We ran PBE on the (100) facet of SnSb (tin antimonide) (P4/mmm) (12.4 Å slab) and found that its D(E) averaged from about 0.2 eV below to about 0.2 eV above E_F is 0.659 states/eV per atom.
When the (010) facet of alumotantite (aluminum orthotantalate) (11.4 Å slab) is calculated with PBE0@PBE, the calculated minimum direct band gap is 6.048 eV.
As measured, MoSe2 (3-layer polytype, R3m) has an optical gap of 1.51 eV (nanostructure, 2 layers, photoluminescence). We ran WC on an isolated sheet of 3R-molybdenum(IV) selenide (R3m) (1L nanosheet) and found that its calculated band gap E_g is 1.57 eV.
When neutral hydrogen at an interstitial site (H_i) in ZnSiN2 (zinc silicon nitride) (R3m) (28-atom supercell, elemental reference states) is calculated with PBE+D3(BJ), the formation enthalpy is 1.43 eV.
In the lab, AgInS2 (I-42d) shows a volume of 24.16 Å³/atom (diffraction). When chalcopyrite AgInS2 (I-42d) is calculated with SevenNet-0 (machine-learned potential), the V/N is 25.4 Å3/atom.
When strontium on the magnesium site (SrMg) in Mg2OsH6 (Fm-3m) (substitution level 1/8) is calculated with HSE06, the calculated largest spacing between adjacent energy levels near the Fermi level is 4.453 eV and the calculated HOMO-LUMO gap is 4.453 eV.
We ran rev-vdW-DF2 on phosphorus on the selenium site (PSe) (next to 3 Pt) in TaPtSe4 (P-3m1) (substitution level 1/16) and found that its D(E) averaged from about 0.4 eV below to about 0.4 eV above E_F is 0.444 states/eV per atom.
When the (100) surface of ZrO2 (P42/nmc) (5.4 Å film) is calculated with revPBE, the valence band maximum below the vacuum level is 4.80 eV.
We ran MS2 on YRe2SiC (Cmcm) and found that its D(E) averaged from about 0.4 eV below to about 0.4 eV above E_F is 0.496 states/eV per atom.
In the lab, CsI (Pm-3m) shows an electron affinity of 0.1 eV. When the (001) surface of CsI (Fm-3m) (15.3 Å film) is calculated with PBEsol, the electron affinity χ is 1.56 eV.
We ran r²SCAN on bismuth on the titanium site (BiTi) (site 2 of 2) in HfWTi2O8 (Cmm2) (substitution level 1/4) (remark: doubtful: it includes the strain energy of another functional's geometry) and found that its energy of substitution is 5.99 eV.
We ran PBE on TaNb3As2P2 (Pmm2) and found that its D(E) averaged from about 0.4 eV below to about 0.4 eV above E_F is 0.238 states/eV per atom.
We ran HSE03 on the In3Al2As5 (11-20) surface (R3m) (4.2 Å slab) and found that its calculated band gap E_g is 2.21 eV.
Experiment gives NbN (P-6m2) a = 2.94, c = 2.79 Å (diffraction). Experiment gives NbN (hexagonal) a density of 8.4 g/cm³. When WC-type niobium(III) nitride is calculated with LDA, the unit cell dimension a is 2.921 Å, the lattice constant c is 2.841 Å, the density is 8.459 g cm⁻³, the ⟨d_NN⟩ is 2.205 Å and the minimum nearest-neighbour distance is 2.205 Å.
We ran AM05 on RuCoNi2 (Cm) and found that its calculated band gap E_g is 0.00 eV.
When Ru2CoNi (Pmmm) is calculated with PBE, the D(E) averaged from about 0.2 eV below to about 0.2 eV above E_F is 1.221 states/eV per atom, the mean Fermi speed is 3.637 10⁵ m/s, the DOS spin polarization near E_F is -6.23 % and the maximum local spin moment is 1.037 μB.
When the GaBNSb (11-20) surface (P3m1) (8.6 Å slab) is calculated with PET-OMAD-S (machine-learned potential), the surface energy per unit area is 0.24 J/m2.
We ran PBE on the (11-20) surface of SiGe (P-3m1) (9.9 Å film, hydrogen-capped) and found that its electron affinity χ is 3.47 eV.
When a neutral vacancy on the sodium sublattice (VNa) in NaReO4 (sodium rhenate(VII)) (C2/c) (24-atom supercell, elemental reference states) is calculated with PET-OMat-S (machine-learned potential), the formation enthalpy is 4.68 eV.
When a neutral Zn-on-As antisite (next to 1 Na, 2 Sc and 4 Zn) in NaScZn4As4 (P-1) (30-atom cell, from the pure elements) is calculated with revPBE (remark: doubtful: it includes the strain energy of another functional's geometry), the formation enthalpy is 2.12 eV.
When WGeSi (Cmcm) is calculated with MACE-MPA-0 (machine-learned potential), the V/N is 14.4 Å3/atom.
We ran PBE+D3(BJ) on an isolated sheet of ScSbSeTe2 (Cm) (2-layer slab) (remark: doubtful: the gap is so narrow that the bands may be crossed or inverted) and found that its calculated minimum direct band gap is 0.140 eV.
When AlAg (R-3m) is calculated with PBE, the unit cell dimension a is 2.960 Å, the lattice constant c is 13.40 Å, the density is 6.603 g cm⁻³, the ⟨d_NN⟩ is 2.813 Å and the average nearest-neighbor distance around Ag (CN = 12) is 2.887 Å.
We ran r²SCAN on Pb substituting for Na in P2-NaCoO2 (P63/mmc) (25% Pb) and found that its calculated HOMO-LUMO gap is 0.000 eV.